DFT results

Task: estimate the r²SCAN+rVV10 result for AsSnTh (P4/nmm, No. 129).
Answer: V/N 26.1 Å³/atom

Task: estimate the r2SCAN meta-GGA result for AuLu₂N₂ (I4/mmm, No. 139).
Answer: V/N 14.3 Å³/atom

Task: estimate the DFT (PBE) result for B₂HLi₆ (P6̄m2, No. 187).
Answer: V/N 13.9 Å³/atom

Q: What does r2SCAN meta-GGA give for ScBe2B2C (I4/mmm)?
A: The V/N is 9.4 Å³/atom.

Task: estimate the r2SCAN meta-GGA result for LiMgH3 (R3c).
Answer: V/N 9.4 Å³/atom

Task: estimate the r2SCAN meta-GGA result for P₃Ru (Im3̄, No. 204).
Answer: V/N 16.2 Å³/atom

Task: estimate the r2SCAN meta-GGA result for ThIrSb (F-43m).
Answer: V/N 25.5 Å³/atom

Task: estimate the r2SCAN meta-GGA result for As₆Ca₅Sn₂ (Pbam, No. 55) (no spin).
Answer: V/N 25.8 Å³/atom

Task: estimate the HSE06 hybrid DFT result for MnNiO₆Tl₂ (R3, No. 146).
Answer: V/N 11.1 Å³/atom

Q: What does PBE0 give for Cr₂F₁₅Li₉ (Cm, No. 8)?
A: The V/N is 9.7 Å³/atom.

Task: estimate the r2SCAN meta-GGA result for Rh2PbBi (P-6m2).
Answer: V/N 20.8 Å³/atom

Q: What does r²SCAN+rVV10 give for OSeZr (P4/nmm, No. 129)?
A: The V/N is 14.9 Å³/atom.

Q: What does r²SCAN+rVV10 give for AuAlS2 (R-3m)?
A: The V/N is 19.1 Å³/atom.

Task: estimate the r²SCAN+rVV10 result for KAlSe2 (C2/c) (no spin).
Answer: V/N 29.0 Å³/atom

Q: What does r²SCAN+rVV10 give for potassium hexachloroniobate(V) (KNbCl₆) (R3̄, No. 148)?
A: The V/N is 28.4 Å³/atom.

Task: estimate the optB86b-vdW result for C₂Nb₃Se₂ (R3̄m, No. 166).
Answer: V/N 15.5 Å³/atom

Q: What does r²SCAN+D3 give for (HF)3(NF3) (P1)?
A: The V/N is 11.7 Å³/atom.

Q: What does r2SCAN meta-GGA give for ZrNiPt2 (Cmcm)?
A: The V/N is 15.2 Å³/atom.

Q: What does DFT (PBEsol) give for Cu₂MgSc (Fm3̄m, No. 225)?
A: The V/N is 15.7 Å³/atom.

Q: What does r2SCAN meta-GGA give for YCo2Si2 (I4/mmm)?
A: The V/N is 14.4 Å³/atom.

Task: estimate the r2SCAN meta-GGA result for B₂Nb₃O₁₂Rb₃ (P31m, No. 157).
Answer: V/N 13.6 Å³/atom

Q: What does r2SCAN meta-GGA give for NaO₆RbTa₂ (C2/m, No. 12)?
A: The V/N is 15.2 Å³/atom.

Task: estimate the rev-vdW-DF2 result for Ca3GeTe4 (R3m).
Answer: V/N 31.2 Å³/atom

Task: estimate the r2SCAN meta-GGA result for B₂ClK₃O₁₀Si₃ (P1, No. 1).
Answer: V/N 13.7 Å³/atom

Task: estimate the r²SCAN+rVV10 result for lead(II) oxide (PbO) (Pnma, No. 62).
Answer: V/N 18.8 Å³/atom
Experimentally, PbO (P4/nmm) has a volume of 19.64 Å³/atom (diffraction).

Task: estimate the r²SCAN+rVV10 result for Li₄PdPt₃ (P6̄m2, No. 187).
Answer: V/N 13.4 Å³/atom

Task: estimate the r2SCAN meta-GGA result for KF3 (I4/mcm).
Answer: V/N 15.6 Å³/atom

Task: estimate the r2SCAN meta-GGA result for AuHfSn (P6₃mc, No. 186).
Answer: V/N 20.7 Å³/atom

Q: What does r2SCAN meta-GGA give for La₃MgSb₂ (P4̄m2, No. 115)?
A: The V/N is 31.9 Å³/atom.

Q: What does r2SCAN meta-GGA give for OsTiW (I4mm, No. 107)?
A: The V/N is 15.1 Å³/atom.

Q: What does r2SCAN meta-GGA give for Ge₂MgMnNa (P4/nmm, No. 129)?
A: The V/N is 20.7 Å³/atom.

Q: What does DFT (PBEsol) give for CFLa₂ (P3̄m1, No. 164)?
A: The V/N is 21.4 Å³/atom.